Calculated properties

Formula; Space group; Method; Result; lab value
Ac₂O₂S; I4/mmm; G₀W₀@r2SCAN; "smallest direct quasiparticle gap from G0W0 on top of r2SCAN 4.61 eV; offset of the smallest direct gap above the band gap in G0W0 starting from r2SCAN 0.16 eV"; -
AgCs₂H₃; P2₁/c; r²SCAN; volume per atom 27 Å³/atom; -
L12 InLa₃; -; r²SCAN; "modulus of rigidity 23 GPa; Young's modulus (Y) 58 GPa"; -
MnPd2Zn; I4/mmm; r²SCAN; volume per atom 14 Å³/atom; -
VRaF₆; R3̄m; r2SCAN+U; calculated bandgap of the Li-filled structure 1.92 eV; -
cobalt(III) fluoride (CoF₃); P4₂/mnm; r2SCAN+U; volume per atom 12 Å³/atom; CoF3 (R-3c): volume 12.09 Å³/atom (diffraction)
MgTlPS₄; C2/m; r2SCAN+rVV10; formation enthalpy -0.8 eV per atom; -
CuCs₃I₂F₃; P1̄; r²SCAN; volume per atom 35 Å³/atom; -